First-principles data

formula, symmetry, system, theory, remark, result, measured
pyrochlore calcium pyrotantalate, -, -0.8% uniaxial strain along [111], DFT (r2SCAN), -, computed band gap 2.69 eV, -
stannite copper cadmium tin selenide, -, +6.75% shear strain between [100] and [001], hybrid DFT (HSE06), -, computed E_g (direct) 0.483 eV, unstrained Cu2CdSnSe4 (I-42m): band gap = 0.96 eV
Sc2Cu9Ga, P4/mmm, -, MACE-MPA-0 (machine-learned potential), -, polycrystalline shear modulus in the Voigt-Reuss-Hill approximation 31.60 GPa; Young's modulus (Voigt–Reuss–Hill average) 86.64 GPa; C11 146.0 GPa; C12 83.49 GPa; C13 104.9 GPa; C33 128.2 GPa, -
tetragonal USbBi, P4/nmm, +1.2% biaxial strain in the (001) plane, hybrid DFT (HSE06), -, magnetic moment 0.00 μ_B/atom, -
tetragonal SrCuSF, P4/nmm, -3.6% uniaxial strain along [001], DFT (PBEsol), -, strong-absorption edge at α = 10 × 10⁴ cm⁻¹ 2.779 eV; power reflection coefficient at 589 nm 22.35 %; refractive index at 589 nm 2.789; imaginary refractive index (589 nm) 0.105; refractive index at 193 nm 2.416; imaginary refractive index (193 nm) 0.880, -
orthorhombic Ga4NP2As, Pmm2, -, DFT (LDA), -, average volume per atom 17.9 A^3/atom, -
D03-ordered triiron aluminide, -, -, DFT (PBEsol), -, density of states N(E) averaged over approximately E_F ± 0.2 eV 0.889 states/eV per atom; average Fermi velocity 2.422 10⁵ m/s; DOS spin polarization near E_F -36.24 %; largest atomic spin magnetic moment 2.337 Bohr magnetons, "ordered moment = 2.14 μB (ordered bcc, for Fe, Fe site with eight Fe neighbours)"
orthorhombic Li2CdPbO4, Imma, Imma order with 62% unlike pairs, SevenNet-l3i5 (machine-learned potential), -, polycrystalline shear wave velocity 2.674 km s⁻¹; Debye temperature derived from elastic moduli 388.0 K, -
tetragonal Nb2Co2SiGe, P-4m2, +2.4% uniaxial strain along [001], DFT (PBEsol), -, computed E_g (direct) 1.162 eV, -
chalcopyrite AgGaS2, I-42d, +1.6% biaxial strain in the (110) plane, DFT (PBEsol), -, harmonic average of the effective mass of holes over crystal directions 0.361 m_e; average in-plane stress (σ_xx + σ_yy)/2 (tensile > 0) 1.798 GPa, -
MoAgCl6, R-3, -, BEEF-vdW, -, computed band gap 0.00 eV, -
cubic Rh7Tl, Fm-3m, -, DFT (PBEsol), without LO-TO splitting, ω_max(Γ) 247 1/cm, -
ZrV3Co4Ge4, Pm, -, hybrid DFT (HSE06), -, enthalpy of formation -0.23 eV per atom, -
HBr phase III, Cmc21, -, r²SCAN+D3(BJ), -, harmonic average of the effective mass of holes over crystal directions 1.227 m_e, -
rhombohedral Pb2ScBiO6, R-3, -, HSEsol, -, computed E_g (direct) 2.768 eV, -
orthorhombic FeIn2, Fddd, -, hybrid DFT (HSE06), not the ground state, largest atomic spin magnetic moment 2.976 Bohr magnetons, -
monoclinic InAuAs2, C2/m, -1.6% biaxial strain in the (001) plane, DFT (r2SCAN), -, first-shell As bond distance (max.) 2.520 Å; out-of-plane strain ε_⊥ for the (001) orientation 2.058 %, -
tetragonal CaAl2Te4, I422, -, DFT (r2SCAN), -, bulk modulus B_0 29 GPa, -
orthorhombic Ta2NbW5, Amm2, -, PET-OMAD-S (machine-learned potential), -, polycrystalline shear wave velocity 2.167 km s⁻¹; Debye temperature derived from elastic moduli 286.0 K, -
monoclinic InAl2P3, C2/m, at 1.5 GPa, DFT (r2SCAN), doubtful, conduction-band effective mass 0.24 m_e, -
hexagonal CoWAs2, P6_3/mmc, -, PET-OMat-S (machine-learned potential), -, average volume per atom 15.2 A^3/atom, -
Pb2Zn2SSe3, R3m, on the lattice of Pb2Cd2SSe3, DFT (r2SCAN), -, computed E_g (direct) 1.379 eV, -
Co2HfZr2S8, C2/m, -, DFT (LDA), doubtful: it includes the strain energy of another functional's geometry, enthalpy of formation -1.27 eV per atom, -
monoclinic Cu2SnTe3, Cm, Imm2 order, DFT (r2SCAN), -, average volume per atom 28.7 A^3/atom, -